First-principles data

r²SCAN+rVV10 gives the (10-10) face of La5Ge3 in P6_3/mcm, hexagonal a surface energy γ of 1.05 J m-2.

r2SCAN gives rock-salt LaO in Fm-3m an E_form of -3.06 eV per atom.

an estimate of Ce³⁺'s light (PBEsol ΔSCF and a learned potential's force constants) predicts that CaLa5Si12ON21 in P1, triclinic (site: La1) has an estimated Stokes shift of the Ce³⁺ emission of 0.38 eV and an estimated PL linewidth of each Ce(III) doublet component at T = 300 K of 264 meV.

r²SCAN+rVV10 gives KThCuPo3 in Cmcm a volume per atom of 34.5 A^3/atom.

r2SCAN predicts that the (010) face of Ca2Ta(PO4)3 in Fddd, orthorhombic has a surface energy γ of 0.75 J m-2.

r2SCAN gives Ta2Fe3AlSb in R3m, rhombohedral an E_form of -0.15 eV per atom.

r²SCAN+rVV10 gives LiAgCdSiS4 in I-4, tetragonal a K0 of 54 GPa.

r²SCAN+rVV10 predicts that Ba3AgS2 in Cmcm, orthorhombic has a magnetic moment of 0.00 μB per atom.

r2SCAN predicts that TeSeO4 in Ima2, orthorhombic has a G of 22 GPa and a tensile modulus of 56 GPa.

r2SCAN predicts that Rb3La2V3O12 in C2/c, monoclinic has a calculated minimum direct band gap of 4.15 eV.

r²SCAN+D4 predicts that Y6BiTe7I7 in R32, rhombohedral has a magnetic moment of 0.00 μB per atom.

r2SCAN gives Sr6Ni2MnMo3O18 in P-1, triclinic a G of 51 GPa and a tensile modulus of 138 GPa.

r2SCAN gives SrBi2B4O10 in P-1, triclinic an E_form of -2.38 eV per atom.

r²SCAN+U predicts that Al3WMo4O20 in P-1 has a volume per atom of 14.0 A^3/atom.

r²SCAN+rVV10 gives ordered NaIn0.5Ga0.5Te2 in I-42m, tetragonal a magnetic moment of 0.00 μB per atom.

r2SCAN predicts that silver metaantimonate in C2/m, monoclinic has a mass per unit volume of 6.52 g cm⁻³, a signed distance to the hull of all other phases (positive above) of 14 meV per atom and a cohesive energy of 3.93 eV per atom.

r²SCAN+D4 predicts that Nb2S in Cmcm, orthorhombic has a volume per atom of 16.7 A^3/atom.

r²SCAN+U+rVV10 predicts that the (110) face of FeO(ClO4) in C2/c, monoclinic has a surface energy γ of 0.23 J m-2.

rev-vdW-DF2 predicts that Ba2Pt in R-3m, rhombohedral has a volume per atom of 43.4 A^3/atom.

r2SCAN predicts that Sr3PtHf2O9 in Cmcm, orthorhombic has a volume per atom of 13.1 A^3/atom.

r2SCAN gives K3AgSn2O6 in P2_1, monoclinic a mass per unit volume of 4.49 g cm⁻³, a signed distance to the hull of all other phases (positive above) of 82 meV per atom and a cohesive energy of 3.94 eV per atom.

r2SCAN predicts that Li4MgZr3N6 in P3, trigonal has a mass per unit volume of 4.41 g cm⁻³ and a cohesive energy of 5.16 eV per atom.

r2SCAN predicts that the (110) face of Mn2Si in P4/nmm, tetragonal (slab: large) has an energy of hydrogen adsorption with the regularized-restored SCAN (r²SCAN) functional of -0.66 eV, an energy of chlorine adsorption with the regularized-restored SCAN (r²SCAN) functional of -1.76 eV and a r2SCAN adsorption energy of H relative to that of Cl of 1.10 eV.

r2SCAN predicts that Hf5Ge4 in Pnma, orthorhombic has a G of 80 GPa and a tensile modulus of 200 GPa.